Simulation summary

Calculations on LuCsI4 [P2/c, no. 13] with HSEsol yield a magnetic moment of 0.00 μB per atom.

Calculations on MoNa3F6 [Fm-3m, no. 225] with r2SCAN+U yield a volume of 14.7 Å³/atom.

Calculations on LiAgSe [P-43m] with HSE06 yield a calculated E_g of 1.64 eV.

Calculations on Ba8LaFe [P-3m1] with r2SCAN yield a volumetric mass density of 3.64 g/cm³, an energy of cohesion of 2.45 eV atom⁻¹ and a density of states at the Fermi energy of 0.80 per eV per atom.

Calculations on potassium cadmium fluoride [Im-3, no. 204] with PBE yield a magnetic moment of 0.00 μB per atom.

Calculations on InNaF4 [I4_1/amd, no. 141] with r2SCANh yield a formation energy from the elements of -2.91 eV atom⁻¹.

With PBE, we obtain for NiAsSe [P2_13, no. 198] a compression modulus of 102 GPa.

Calculations on Al2Rb2Sb2O7 [P-3m1, no. 164] with r2SCAN+rVV10 yield a volume of 17.7 Å³/atom.

Calculations on MnCo2Ge2 [P-3m1] with r2SCAN yield a calculated E_g of 0.00 eV.

Calculations on τ-MnAl [P4/mmm] with r2SCAN yield a volume of 13.9 Å³/atom.

Calculations on ReWCl7 [C2/m, no. 12] with r2SCAN+U+rVV10 yield a formation energy from the elements of -0.92 eV atom⁻¹.

With r2SCAN, we obtain for NiVKAs2 [P4/nmm, no. 129] a largest atom-resolved magnetic moment of 1.30 Bohr magnetons, a net magnetization of 0.00 T, an abs((N_↑ − N_↓)/(N_↑ + N_↓)) at E_F of 0.0 % and an energy of the lowest non-ferromagnetic order relative to the ferromagnetic state of -69 meV per magnetic atom.

With r2SCAN, we obtain for CuMn [P4/mmm, no. 123] a volume of 12.9 Å³/atom.

With r2SCAN+rVV10, we obtain for AuRb3Te [P6_3/m, no. 176] a magnetic moment of 0.00 μB per atom.

Calculations on Ru2Sm [R-3m, no. 166] with PBE yield a compression modulus of 157 GPa.

Calculations on AuAg2Gd6 [P-62m, no. 189] with r2SCAN yield a largest atom-resolved magnetic moment of 7.62 Bohr magnetons, a net magnetization of 2.32 T, an abs((N_↑ − N_↓)/(N_↑ + N_↓)) at E_F of 54 % and an energy of the lowest non-ferromagnetic order relative to the ferromagnetic state of 80 meV per magnetic atom.

Calculations on L10 NiFe with PBE yield a net magnetisation μ0M calculated with the PBE functional of 1.71 T.

Calculations on W2TiO6 [P4_2/mnm, no. 136] with r2SCAN yield a magnetic moment of 0.00 μB per atom.

With r2SCAN+U, we obtain for CrCdF6 [R-3, no. 148] a volume of 13.3 Å³/atom. When it is measured, the volume is 13.42 Å³/atom (diffraction).

Calculations on calcium chromite spinel with r2SCAN yield a formation energy from the elements of -2.65 eV atom⁻¹. In the lab, CaCr2O4 (phase not stated) shows a formation enthalpy of -1830 kJ/mol, or -2.709 eV/atom (298 K).

With HSE06, we obtain for Cu2K3F7 [Immm, no. 71] a calculated minimum direct energy gap of 3.75 eV and a volumetric mass density of 3.53 g/cm³.

With r2SCAN+rVV10, we obtain for VNBr2 [Imm2, no. 44] a volume of 21.4 Å³/atom.

Calculations on MnLi2F5 [C2/c, no. 15] with a test of r2SCAN's magnetic order (no splitting calculated) yield an average altermagnetic spin splitting (HSE06) of 0.000 eV.

With r2SCAN, we obtain for KCuMnF6 [P2/m] (remark: the magnetic order is undecided) a largest atom-resolved magnetic moment of 3.26 Bohr magnetons, a net magnetization of 0.37 T and an energy of the lowest non-ferromagnetic order relative to the ferromagnetic state of -77 meV per magnetic atom.